DFT results

According to MACE-MPA-0 (machine-learned potential), Y5AsSb4 in No. 139 has a volume of 29.0 Å³/atom.
At the r2SCAN level, GaAl2P2As in No. 156 (+0.75% (0001) biaxial strain) shows a volume of 21.4 Å³/atom.
According to TM, α-PbO2-type germanium(IV) oxide has a volume of 9.3 Å³/atom. When GeO2 (P42/mnm) is measured, the volume is 9.21 Å³/atom (diffraction).
At the r2SCAN-L level, RhRu2Al3 in P4/mmm shows a volume of 13.4 Å³/atom.
According to r2SCAN, PbGe5 in P3m1 has a volume of 25.8 Å³/atom.
According to SCAN+rVV10, LiMgHgP in No. 216 has a volume of 17.6 Å³/atom.
According to HISS, VNb2 in No. 139 has a volume of 16.3 Å³/atom.
According to r2SCAN, BaSr3Hf4O12 in No. 123 has a volume of 14.1 Å³/atom.
At the PET-MAD-S 1.6+D3(BJ) (machine-learned potential) level, Ga2AlAs3 in C222 shows a volume of 22.5 Å³/atom.
According to PBEsol, CaNiSi2 in No. 160 has a volume of 17.4 Å³/atom.
At the optB86b-vdW level, BaRu2GeAs in No. 107 shows a volume of 20.7 Å³/atom.
At the PBEsol level, YLu3Al4 in No. 229 shows a volume of 21.3 Å³/atom.
At the PET-MAD-S 1.6 (machine-learned potential) level, HfSi3C4 in No. 115 shows a volume of 11.6 Å³/atom.
At the PBEsol level, Y2PtAl in No. 38 shows a volume of 22.6 Å³/atom.
According to PET-MAD-S 1.6 (machine-learned potential), Ga3AlNSbAs2 in No. 6 has a volume of 20.6 Å³/atom.
According to HSE06, TiIrCu2 in No. 129 has a volume of 13.6 Å³/atom.
According to r2SCAN+rVV10, Pb4At5I3 in Cm has a volume of 43.8 Å³/atom.
According to LDA, TlGa3Al2P6 in P3m1 has a volume of 20.8 Å³/atom.
According to PBEsol, PbSi4C in Imm2 has a volume of 19.0 Å³/atom.
At the HSE06 level, Ca3Se2Te in No. 164 (at 1 GPa) shows a volume of 27.7 Å³/atom.
At the r2SCAN+rVV10 level, Rh5Cd in P4/mmm (+2.4% uniaxial strain along [110]) shows a volume of 14.5 Å³/atom.
According to r2SCAN, BaSrAgBi in No. 216 (+1.5% (111) biaxial strain) has a volume of 35.6 Å³/atom.
At the MS-PBEl level, NbSi5C6 in P3m1 shows a volume of 11.1 Å³/atom.
At the PBEsol level, Na2AgPO4 in No. 121 shows a volume of 13.6 Å³/atom.